DFT results

[PW91] B1 magnesium selenide: V/N = 20.8 Å^3/atom
[PET-OMat-S+D3(BJ) (machine-learned potential)] HfSnO4 (P2/c): V/N = 12.2 Å^3/atom
[EAM (force field)] η2-AlCu, (100) in-plane biaxial strain of +2.4%: V/N = 13.7 Å^3/atom; vs measured: unstrained AlCu (C2/m): volume = 14.03 Å³/atom (diffraction)
[PBEsol] LiCuTa2O6 (R32): V/N = 10.8 Å^3/atom
[PET-OMAD-S (machine-learned potential)] InCu2 (P-3m1): V/N = 15.2 Å^3/atom
[SevenNet-l3i5 (machine-learned potential)] SiO2 (Fddd), +1% uniaxial strain along [100]: V/N = 14.1 Å^3/atom; vs measured: unstrained SiO2 (P3121): volume = 12.62 Å³/atom (diffraction)
[r²SCAN] TiHf2NbC4 (C2/m), (100) in-plane biaxial strain of -1.6%: V/N = 11.3 Å^3/atom
[PBE+U] Ag2MnFeO3 (P212121): V/N = 15.5 Å^3/atom
[PBE] β-trisilicon tetranitride, relaxed from P63/m: V/N = 10.6 Å^3/atom; vs measured: volume = 10.40 Å³/atom (295 K, diffraction)
[PBE] TiNbC2 (P4/mmm): V/N = 10.7 Å^3/atom
[PBEsol] CdInGaSe4 (I-4), (110) in-plane biaxial strain of -4.5%: V/N = 25.5 Å^3/atom
[PBE] Ta4NbN5 (Amm2): V/N = 10.9 Å^3/atom